Formula  Space group  System  Method  Remark  Volume [Å³/atom]  observed
TiHf3  P4/mmm  -  r2SCAN meta-GGA  -  21.0  -
MgScNO  P4/mmm, no. 123  at 12 GPa  TM  -  10.0  -
rhombohedral LaFeO3  R-3c  -  r2SCAN meta-GGA  -  12.2  LaFeO3 (Pnma): volume = 12.11 Å³/atom (diffraction)
TaV2MoO6  R3  at 2.5 GPa  DFT (PBEsol)  doubtful: it relaxed to a cell whose proportions differ from the given one's by over 8%  10.3  -
FeNi₂Te₄  C2/m, no. 12  at 2.5 GPa  N12  -  18.3  -
rhombohedral Bi₂Se₃  R3̄m, no. 166  -1.5% [0001] uniaxial strain  HSE06+D3(BJ)  -  27.1  unstrained Bi2Se3 (R-3m): volume = 28.38 Å³/atom (diffraction)
La4Pd2Zn2BC  I4/mmm  +1.2% uniaxial strain along [100]  r2SCAN meta-GGA  -  23.4  -
SbScO3  R3m  -  CHGNet 0.3.0 (machine-learned potential)  -  15.6  -
Na₂AcLaSe₄  P2/m, no. 10  -  DFT (PBEsol)  -  28.7  -
MoRh  P2/m, no. 10  -  r2SCAN meta-GGA  -  14.5  -
MgCdZnO₃  P3̄m1, no. 164  -1% [0001] uniaxial strain  MACE-MPA-0 (machine-learned potential)  -  11.0  -
ordered Si₀.₅Sn₀.₅  P6̄m2, no. 187  at 1 GPa  HSE06 hybrid DFT  -  26.6  -
TiTa₂Sb  Ama2, no. 40  -  DFT (PBEsol)  -  17.7  -
Nb₆RuIr  Pm3̄, no. 200  -  DFT (PBEsol)  -  16.6  -
ZnGaAsS  R3m, no. 160  (0001) biaxial strain, ε = +0.75%  MACE-MPA-0 (machine-learned potential)  -  22.4  -
BaMgIn₃  I4̄m2, no. 119  -  DFT (PBEsol)  -  28.5  -